Simulation summary

* GaAl4As5 in Imm2, (100) surface, 4.0 Å film: PBEsol ionization energy 5.6 eV
* Ni6GaSi in P4/mmm, Cu substituting for Ni (next to 4 Ga and 8 Ni), 1 in 24: PBEsol lattice constant a 3.507 Å, lattice constant c 6.966 Å, mean distance from the doped site to its 12 nearest neighbours 2.512 Å, change in volume per atom 0.295 %
* Ga2Te2S in Cc, neutral Ga vacancy (next to 2 S and 2 Te), 40-atom cell, from the pure elements: PBEsol+D3 (remark: doubtful: it includes the strain energy of another functional's geometry) formation energy 2.5 eV
* cristobalite-type germanium dioxide(001) in P4_12_12, 7.2 Å film: PBE ionization energy 8.0 eV
* hcp Fe in P63/mmc, (0001) surface, 3.8 Å film: PBEsol (remark: doubtful) work function 5.2 eV; vs experimental value: Fe (Im-3m): work function = 4.63 eV (approximate, surface-state dependent, photoelectric effect)
* Cr2IBr5, two-dimensional (2D) nanosheet: r2SCAN largest spin moment on one atom 2.826 μB
* tetragonal NbRh in P4/mmm: r2SCAN formation energy -0.5 eV per atom
* cubic cobalt (Co) in Fm-3m: PET-OMat-S (machine-learned potential) bulk modulus 169 GPa; vs experimental value: bulk modulus = 182 GPa (300 K)